DFT results

r²SCAN run on Sn₃(PO₄)F₃ in R3 finished: largest linear electro-optic coefficient = 6.48 pm/V, maximum electro-optic figure of merit n³r = 40.2 pm/V, largest n³r divided by the dielectric constant along the field = 2.17 pm/V
r2SCAN + SOC run on PtSnSe₄ in P2/m (remark: The undoped crystal's own electrons and holes change the coefficient by 10 μV/K or more up to 10¹⁸ per cm³ at 600 K and up to 10¹⁹ at 900 K, and the second set's often at heavier doping and lower temperature too. Those values hang on the gap, and on giving electrons and holes the same relaxation time. r2SCAN usually makes a gap too narrow. HSE06 gives these bands a gap of 0.86 eV) finished: intrinsic S(300 K) along the σ_max axis = 313 uV/K, intrinsic S(600 K) along the σ_max axis = 125 uV/K, intrinsic S(900 K) along the σ_max axis = 57 uV/K, S (undoped, second-best conducting axis, 300 K) = -313 uV/K, S (undoped, second-best conducting axis, 600 K) = -239 uV/K, S (undoped, second-best conducting axis, 900 K) = -226 uV/K
r²SCAN run on AgAlGeO4 in I-4, at 300 K finished: cubic force at classical thermal amplitudes (% of harmonic) = 16, Γ_4ph as a percentage of Γ_total for heat-carrying phonons = 13, percentage of lattice thermal conductivity from wave-like tunnelling = 7
r2SCAN + SOC run on PdSe₆Br₂ in P1̄ (remark: The undoped crystal's own electrons and holes change the coefficient by 10 μV/K or more up to 10¹⁹ per cm³ at 900 K, and the second set's often at heavier doping and lower temperature too. Those values hang on the gap, and on giving electrons and holes the same relaxation time. r2SCAN usually makes a gap too narrow. HSE06 gives these bands a gap of 1.60 eV) finished: thermoelectric power of the undoped crystal at 600 K with density-of-states scattering = 263 uV/K, thermoelectric power of the undoped crystal at 900 K with density-of-states scattering = 102 uV/K
r2SCAN+U run on Cr₄OF₁₁ in P1 finished: total magnetic moment per atom = 0.7 μ_B/atom
r2SCAN + SOC run on Sr(OH)2·H2O in Pmc21, electrons finished: max. power factor/τ (T = 300 K) = 2.9 ×10¹⁰ W/(m K² s), max. power factor/τ (T = 600 K) = 8.1 ×10¹⁰ W/(m K² s), max. power factor/τ (T = 900 K) = 15 ×10¹⁰ W/(m K² s)
r²SCAN run on CsAc₃F₁₀ in Fm3̄m, 300 K finished: phonon frequency below which 50% of the heat is carried for a grain size of 100 nm = 34 1/cm, phonon frequency below which 90% of the heat is carried for a grain size of 100 nm = 146 1/cm
r2SCAN+rVV10 run on In2GeS in I-42d, at 600 K finished: a-axis phonon thermal conductivity κ_ph = 3.5 W/m-K, κ_L along b = 3.5 W/m-K, lattice part of the thermal conductivity along c = 3.4 W/m-K
r2SCAN + SOC run on Cd3ZnO4 in Pmn21 (remark: The undoped crystal's own electrons and holes change the coefficient by 10 μV/K or more up to 10¹⁸ per cm³ at 300 K, up to 10¹⁹ at 600 K and up to 10²⁰ at 900 K, and the second set's often at heavier doping and lower temperature too. Those values, of which some even have their sign reversed, hang on the gap, and on giving electrons and holes the same relaxation time. r2SCAN usually makes a gap too narrow. HSE06 gives these bands a gap of 1.29 eV) finished: intrinsic σ/τ along c at 300 K = 0.011 ×10¹⁸ per Ω m s, intrinsic σ/τ along c at 600 K = 0.37 ×10¹⁸ per Ω m s, intrinsic σ/τ along c at 900 K = 1.4 ×10¹⁸ per Ω m s
HSE06 + SOC run on ZrRhP in Pnma finished: thermoelectric power of the undoped crystal at 300 K with density-of-states scattering = -39 uV/K, thermoelectric power of the undoped crystal at 600 K with density-of-states scattering = -42 uV/K, thermoelectric power of the undoped crystal at 900 K with density-of-states scattering = -44 uV/K
r²SCAN run on CuAl₅S₈ in F4̄3m finished: largest linear electro-optic coefficient = 0.52 pm/V, maximum electro-optic figure of merit n³r = 7.93 pm/V, largest n³r divided by the dielectric constant along the field = 0.75 pm/V, n = 2.474
r²SCAN run on Y₂ZnTiO₆ in R3, 300 K finished: intragranular κ_lat along the a axis (grain size 100 nm) = 3.7 W/m-K, κ_L along b in a single 100 nm grain = 3.7 W/m-K, κ_L ∥ c (within one 100 nm grain) = 3.1 W/m-K
r²SCAN run on KNiIO₆ (potassium nickel(IV) periodate) in P312 finished: second-order elastic constant C11 = 191 GPa, second-order elastic constant C12 = 73.0 GPa, second-order elastic constant C13 = 22.7 GPa, second-order elastic constant C33 = 59.3 GPa, second-order elastic constant C44 = 17.0 GPa, second-order elastic constant C15 = -6.5 GPa
r2SCAN + SOC run on AgMg₂GaSe₄ in I4̄2m, electrons finished: thermopower S with 1e+18 carriers/cm³ at 900 K = -421 uV/K, thermopower S with 1e+19 carriers/cm³ at 900 K = -230 uV/K, thermopower S with 1e+20 carriers/cm³ at 900 K = -86 uV/K
r²SCAN run on YAgO2 in R-3m finished: convex hull distance ΔE_hull = 0.0 meV atom⁻¹, cohesion energy = 5.65 eV/atom, ρ_calc = 5.76 g/cm³
r²SCAN run on Ba₂Zn₂O₂TeSe in P3m1, 300 K finished: phonon frequency below which 50% of the heat is carried for a grain size of 100 nm = 57 1/cm, phonon frequency below which 90% of the heat is carried for a grain size of 100 nm = 135 1/cm
r²SCAN run on ScPtZn in Cmcm, Pt 4f core level, reference: platinum, in space group 225 finished: electron binding energy with the Fermi level taken as zero = 71.96 eV, binding energy shift ΔE_B = 0.89 eV, initial-state contribution to the core-level shift = 0.20 eV, final-state part of the XPS binding energy shift = 0.69 eV
HSE run on Sc₂Ni₄Al₃ in Cmce, Sc 2p3/2 core level finished: electron binding energy with the Fermi level taken as zero = 398.40 eV
r²SCAN run on kesterite-type CZGSe finished: maximum phonon wavenumber = 269 1/cm, maximum ω_LO(Γ) = 265 1/cm, DOS-weighted average phonon frequency ω_av = 152 1/cm, Debye temperature from the mean lattice vibrational frequency = 292 K, widest gap in the phonon density of states = 20 1/cm, zero-point energy correction = 28.3 meV atom⁻¹; vs lab value: Cu2ZnGeSe4 (I-42m): Debye temperature 260 K (polycrystal, from elastic constants, from ultrasonic pulse-echo speeds of sound)
r²SCAN run on UN in R-3m finished: total magnetic moment per atom = 0.0 μ_B/atom
r²SCAN run on Ag₃WO₃F₃ in R3 finished: Raman shift Δν̃ of the most intense peak = 885 1/cm, percentage contribution of the strongest mode to the total integrated Raman intensity = 64, differential Raman cross section per unit volume of the strongest line = 1400 ×10⁻⁹ per cm per sr, total Raman scattering efficiency S = 2200 ×10⁻⁹ per cm per sr, mean ε_∞ = 4.01
r2SCAN+rVV10 run on BN (boron nitride) in P6₃/mmc (remark: has imaginary modes; without LO-TO splitting) finished: maximum zone-center phonon frequency (no LO-TO splitting) = 1373 1/cm; vs lab value: highest zone-centre phonon 1370 cm⁻¹ (hexagonal, Lorentz oscillator parameters from literature infrared data)
r2SCAN+rVV10 run on formicaite (calcium diformate) finished: calcium phonon band centre = 209 1/cm, hydrogen phonon band centre = 1623 1/cm, carbon phonon band centre = 915 1/cm, oxygen phonon band centre = 447 1/cm
r²SCAN run on Sr₃Mg₂Cu₂As₄ in P3̄m1 finished: wavenumber of the most intense infrared band = 271 1/cm, integrated intensity of the strongest infrared absorption band = 852 km/mol, total integrated IR intensity = 2691 km/mol, frequency of the highest polar LO mode = 302 1/cm
r2SCAN+rVV10 run on Ge₂S₅ in P1̄ (remark: without LO-TO splitting) finished: maximum zone-center phonon frequency (no LO-TO splitting) = 499 1/cm
r²SCAN run on Cr₂(CN₂)₃ (chromium carbodiimide) in R3̄c finished: chromium phonon band centre = 288 1/cm, carbon phonon band centre = 867 1/cm, nitrogen phonon band centre = 626 1/cm
r²SCAN run on GaTaO4 in Pnc2, at 300 K finished: median free path ℓ of the phonons that carry heat = 41 nm, median v_g (heat carriers) = 3.0 km s⁻¹, median lifetime of heat-carrying phonons = 10 ps
r²SCAN run on Hf₃Cu₄Si₂ in P6̄2m finished: Δa/a (%) per 1% ΔV/V = 0.36, linear strain along c (%) per 1% increase in volume = 0.28
r2SCAN + SOC run on Tl₂ZrS₃ in P2₁/m (remark: The undoped crystal's own electrons and holes change the coefficient by 10 μV/K or more up to 10¹⁸ per cm³ at 900 K, and the second set's often at heavier doping and lower temperature too. Those values hang on the gap, and on giving electrons and holes the same relaxation time. r2SCAN usually makes a gap too narrow. HSE06 gives these bands a gap of 1.31 eV) finished: intrinsic carrier concentration at 600 K = 5.2e+15 cm⁻³, intrinsic carrier concentration at 900 K = 2.6e+17 cm⁻³
HSE06 + SOC run on K₃AuSe₂ in R3̄c, electrons finished: max. power factor/τ (T = 300 K) = 3.6 ×10¹⁰ W/(m K² s), max. power factor/τ (T = 600 K) = 9.8 ×10¹⁰ W/(m K² s), max. power factor/τ (T = 900 K) = 17 ×10¹⁰ W/(m K² s)
HSE06 + SOC run on Li₁₄P₂O₃N₆ in P3̄, holes finished: thermopower S with 1e+18 carriers/cm³ at 300 K = 787 uV/K, thermopower S with 1e+19 carriers/cm³ at 300 K = 588 uV/K, thermopower S with 1e+20 carriers/cm³ at 300 K = 390 uV/K, thermopower S with 1e+21 carriers/cm³ at 300 K = 195 uV/K
r2SCAN + SOC run on CuCoPtS₄ in Imma (remark: The undoped crystal's own electrons and holes change the coefficient by 10 μV/K or more up to 10¹⁹ per cm³ at 600 K and up to 10²⁰ at 900 K, and the second set's often at heavier doping and lower temperature too. Those values, of which some even have their sign reversed, hang on the gap, and on giving electrons and holes the same relaxation time. r2SCAN usually makes a gap too narrow. HSE06 gives these bands a gap of 1.16 eV) finished: intrinsic Seebeck coefficient at 600 K = -416 uV/K, intrinsic Seebeck coefficient at 900 K = -300 uV/K